First-principles data

r²SCAN+rVV10 predicts that the (001) surface of K2NiF4 (space group I4/mmm) (19.4 Å film) (remark: not the ground state) has a magnetic moment of 0.3 μB/atom.
HSE03 gives tetragonal Mn3Pt12Ga (space group P4/mmm, No. 123) a density of states within about 0.4 eV of the Fermi level of 0.546 states/eV per atom, a spin polarisation near the Fermi level of 8.88 % and a largest spin moment on one atom of 4.364 μB.
r²SCAN+rVV10 gives tetragonal Ti2Rh4Ni2B (space group I4/mmm, No. 139) a formation energy of -0.7 eV/atom.
Experiment gives H3GaNF3 (Aem2) a volume of 9.14 Å³/atom (diffraction). PBEsol+D3(BJ) predicts that H3GaNF3 (space group Aem2) has a volume of 9 Å³/atom.
PBEsol predicts that a (0 0 1)-oriented orthorhombic CaMgGe surface (space group Pnma, No. 62) (slab thickness = 4.1 Å) has an electron affinity of 2.3 eV.
In experiments on GdMnO3 (Pnma), the optical gap is 1.2 eV (roughly, taken as an indirect gap, at an unstated temperature, from a Tauc plot of absorption, on a sol-gel sample). HSE12 gives a (0 0 1)-oriented orthorhombic GdMnO3 surface (space group Pnma, No. 62) (slab thickness = 10.6 Å) (remark: not the ground state) a calculated band gap of 1.5 eV.
r2SCAN predicts that tetragonal Ta2VW3 (space group P4/mmm, No. 123) has a density of states within about 0.4 eV of the Fermi level of 0.773 states/eV per atom.
rev-vdW-DF2 gives the Bi(Sb) defect in trigonal Ca2Pd6Sb3 (space group P31m, No. 157) (1/9 substitution) a density of states within about 0.4 eV of the Fermi level of 0.409 states/eV per atom.